{"formula": "triclinic C6H6BIO2", "sg": "P-1, no. 2", "case": "at 0.5 GPa", "xc": "HSE06+D3", "calculated band gap [eV]": 4.36}
{"formula": "NS2", "sg": "P42nm", "case": "at 2 GPa", "xc": "HSE06+D3(BJ)", "calculated band gap [eV]": 1.89}
{"formula": "CuWS4", "sg": "P2/c", "case": "at 6 GPa", "xc": "DFT-HSE06", "calculated band gap [eV]": 0.00}
{"formula": "BaSrZrS4", "sg": "I4mm", "xc": "B3PW91", "calculated band gap [eV]": 1.68}
{"formula": "SnTiBr6", "sg": "C2/m", "case": "on the lattice of SnZrBr6", "xc": "DSH", "calculated band gap [eV]": 2.25}
{"formula": "tetragonal Li2CdSiTe4", "sg": "I-42m, no. 121", "case": "-1.5% uniaxial strain along [001]", "xc": "DFT-PBEsol", "calculated band gap [eV]": 1.22}
{"formula": "trigonal InGa3Tl4Se8", "sg": "P3m1, no. 156", "case": "+1% biaxial strain in the (0001) plane", "xc": "HSE06+D3(BJ)", "calculated band gap [eV]": 0.32}
{"formula": "cubic Ni7Ag", "sg": "Fm-3m, no. 225", "case": "on the lattice of Cu7Ag", "xc": "DFT-PBEsol", "calculated band gap [eV]": 0.00}
{"formula": "tetragonal Ta3Pb", "sg": "I-42m, no. 121", "xc": "HISS", "calculated band gap [eV]": 0.00, "lab value": "Ta3Pb (Pm-3n): band gap = 0 eV (a metal, no gap)"}
{"formula": "trigonal InAlP2", "sg": "P3m1, no. 156", "xc": "DSH", "calculated band gap [eV]": 2.31, "lab value": "In0.5Al0.5P (zincblende random alloy, F-43m): smallest direct gap = 2.6 eV (film, low-temperature optical absorption)"}
{"formula": "hexagonal YTe (yttrium monotelluride)", "sg": "P-6m2, no. 187", "xc": "PBEsol+SOC", "calculated band gap [eV]": 0.00, "lab value": "YTe (Fm-3m): band gap = 0 eV (a metal, no gap)"}
{"formula": "tetragonal Ga5As2Bi3", "sg": "I-4m2, no. 119", "xc": "DFT-HSE06", "calculated band gap [eV]": 0.00}